{"formula": "CuSe", "sg": "F-43m", "xc": "GGA-PBE", "V/N [Å³/atom]": 21, "experiment": "CuSe (P63/mmc): volume 19.31 Å³/atom (diffraction)"}
{"formula": "B₂BaBeO₅", "sg": "No. 5", "xc": "r²SCAN+rVV10", "V/N [Å³/atom]": 12}
{"formula": "SrAg4Sb2", "sg": "R-3m", "xc": "r²SCAN", "V/N [Å³/atom]": 24, "experiment": "volume 23.19 Å³/atom (295 K, diffraction)"}
{"formula": "CdNTh₃", "sg": "No. 221", "xc": "r²SCAN", "V/N [Å³/atom]": 25}
{"formula": "Na2Ra", "sg": "P63/mmc", "xc": "r²SCAN", "V/N [Å³/atom]": 50}
{"formula": "zinc monouranate", "sg": "No. 74", "xc": "r²SCAN+rVV10", "V/N [Å³/atom]": 12}
{"formula": "AgHf₂Nb₃", "sg": "No. 123", "xc": "r²SCAN", "V/N [Å³/atom]": 19}
{"formula": "Li₂S₄SnSr", "sg": "No. 121", "xc": "r²SCAN+rVV10", "V/N [Å³/atom]": 22, "experiment": "volume 21.94 Å³/atom (296 K, diffraction)"}
{"formula": "BaNNbO₂", "sg": "No. 99", "xc": "r²SCAN", "V/N [Å³/atom]": 15}
{"formula": "Li2NiN", "sg": "P6/mmm", "xc": "GGA-PBEsol", "V/N [Å³/atom]": 11}
{"formula": "BaSrPt2", "sg": "Pmma", "xc": "GGA-PBEsol", "V/N [Å³/atom]": 28}
{"formula": "LuTc2", "sg": "P63/mmc", "xc": "r²SCAN", "V/N [Å³/atom]": 18}
{"formula": "Bi3CdO5I", "sg": "P21", "xc": "r²SCAN+D4", "V/N [Å³/atom]": 20}
{"formula": "Al₃Ir₂PtZr₃", "sg": "No. 189", "xc": "GGA-PBEsol", "V/N [Å³/atom]": 17}
{"formula": "KSnTe₅Tl", "sg": "No. 140", "xc": "r²SCAN+rVV10", "V/N [Å³/atom]": 34}
{"formula": "C₂MgRe", "sg": "No. 166", "xc": "r²SCAN", "V/N [Å³/atom]": 10}
{"formula": "Ga₄LuTi₂", "sg": "No. 139", "xc": "r²SCAN", "V/N [Å³/atom]": 17}
{"formula": "PtSe", "sg": "No. 127", "xc": "r²SCAN", "V/N [Å³/atom]": 21}
{"formula": "LaTe₂Tl", "sg": "No. 166", "xc": "r²SCAN+rVV10", "V/N [Å³/atom]": 37}
{"formula": "BO₃Sb", "sg": "No. 14", "xc": "r²SCAN", "V/N [Å³/atom]": 14}
{"formula": "C₂La₂Te", "sg": "No. 152", "xc": "GGA-PBEsol", "V/N [Å³/atom]": 23}
{"formula": "AgC₂O₆Rh", "sg": "No. 163", "xc": "r²SCAN+D4", "V/N [Å³/atom]": 11}
{"formula": "Cu₄DyIn", "sg": "No. 216", "xc": "r²SCAN", "V/N [Å³/atom]": 15}
{"formula": "BEuPt₃", "sg": "No. 99", "xc": "r²SCAN", "V/N [Å³/atom]": 16}